{"formula": "AsMo₂S₂", "sg": "P2₁/m", "case": "(010) face, film thickness 4.7 Å", "xc": "r2SCAN", "mean distance to the nearest neighbour [Å]": 2.346, "distance between the film's outermost nuclei [Å]": 4.198, "shortest distance between two atoms [Å]": 2.281}
{"formula": "Ru9Ir5", "sg": "P3m1", "xc": "r2SCAN", "density of states within about 0.4 eV of the Fermi level [states/eV per atom]": 0.852}
{"formula": "HfAg", "sg": "P4/nmm", "case": "(001) surface, 13.1 Å film", "xc": "PBEsol", "work function [eV]": 4.3}
{"formula": "Ca₂In₇La₄SnSr₂", "sg": "Cm", "case": "middle dopant pair", "xc": "r2SCAN", "density of states within about 0.4 eV of the Fermi level [states/eV per atom]": 0.604, "interaction energy of the pair (negative for attraction) [eV]": 0.094}
{"formula": "Ga₂InSb₃", "sg": "Cmc2₁", "case": "(110) face, film thickness 4.3 Å", "xc": "HISS+SOC", "calculated band gap [eV]": 2.0}
{"formula": "Co₄Ga₃V", "sg": "I4/mmm", "xc": "r2SCAN", "lowest optical phonon at the zone centre (negative if imaginary) [cm⁻¹]": 155.0}
{"formula": "C₂Ti₂W", "sg": "R3m", "case": "Mo_W defect, 25% Mo-doped", "xc": "r2SCAN", "lattice constant a [Å]": 3.035, "lattice constant c [Å]": 21.81, "mean distance from the doped site to its 3 nearest neighbours [Å]": 2.116, "change in volume per atom [%]": 0.101}
{"formula": "S₄Se₄Sn₃Ta", "sg": "Pm", "case": "Te_Se defect (site 1 of 3), site fraction 1/8", "xc": "rVV10", "density of states within about 0.4 eV of the Fermi level [states/eV per atom]": 0.278}
{"formula": "NiCuAl3", "sg": "P3m1", "xc": "vdW-DF-C09", "density of states within about 0.4 eV of the Fermi level [states/eV per atom]": 0.201}
{"formula": "CaPb4S5", "sg": "Immm", "case": "neutral S vacancy (site 1 of 3), 30-atom cell, from the pure elements", "xc": "HSE06", "remark": "doubtful: it includes the strain energy of another functional's geometry", "formation energy [eV]": 2.9}
{"formula": "S₄TeZr", "case": "Sb_S defect (next to 2 Te and 1 Zr) in a sheet, site fraction 1/48", "xc": "PBEsol", "remark": "doubtful", "work function [eV]": 5.9}
{"formula": "Nb4InC2Bi", "sg": "P-6m2", "case": "(11-20) surface, 4.9 Å film", "xc": "r2SCAN", "work function [eV]": 3.9}
{"formula": "Ag2Bi2O2SSe", "sg": "P4mm", "case": "Pb substituting for Bi (site 2 of 2), 1 in 8", "xc": "r²SCAN+D3(BJ)", "substitution energy [eV]": 0.3}
{"formula": "alpha2-trititanium aluminide", "measured": "formation enthalpy -96 kJ/mol", "xc": "r2SCAN", "formation energy [eV per atom]": -0.3}
{"formula": "CoPt₂Zr", "sg": "I4/mmm", "xc": "PBEsol", "remark": "without LO-TO splitting", "highest zone-center phonon [cm⁻¹]": 216}
{"formula": "AgAl5Se8", "sg": "P-42m", "xc": "r2SCAN", "density [g/cm³]": 4.153, "mean distance to the nearest neighbour [Å]": 2.398, "lattice constant a [Å]": 5.465, "lattice constant c [Å]": 11.71, "mean distance from Al to its 4 nearest neighbours [Å]": 2.411}
{"formula": "Cu₃Ni₇", "sg": "C2/m", "case": "(100) face, film thickness 12.3 Å", "xc": "LDA", "density of states within about 0.2 eV of the Fermi level [states/eV per atom]": 1.519, "spin polarisation near the Fermi level [%]": -67.19, "largest spin moment on one atom [μB]": 0.626}
{"formula": "NbMoAl6", "sg": "C2/m", "case": "(010) surface, 5.8 Å film", "xc": "HSE06", "magnetic moment [μB per atom]": 0.0}
{"formula": "RuTi₄", "sg": "R3̄m", "case": "(112̄0) face, film thickness 4.4 Å", "xc": "r²SCAN+SOC", "work function [eV]": 4.2}
{"formula": "In₂Sb₄Se₇Te", "sg": "Pm", "xc": "r²SCAN+D3(BJ)", "density of states within about 0.4 eV of the Fermi level [states/eV per atom]": 0.366}
{"formula": "GaIn₃Pd₁₈Ta₂", "sg": "I4/mmm", "xc": "PBEsol", "formation energy [eV per atom]": -0.5}
{"formula": "Ag₄As₃SbSe₄", "sg": "Pm", "xc": "PBEsol", "formation energy [eV per atom]": 0.0}
{"formula": "MoN₂Na₄O₂", "sg": "P1̄", "xc": "r2SCAN", "calculated band gap [eV]": 2.7}
{"formula": "AgAlMg₆", "sg": "I4/mmm", "case": "(100) face, film thickness 6.7 Å", "xc": "HSE06", "remark": "doubtful: it includes the strain energy of another functional's geometry", "surface energy [J/m²]": 0.8}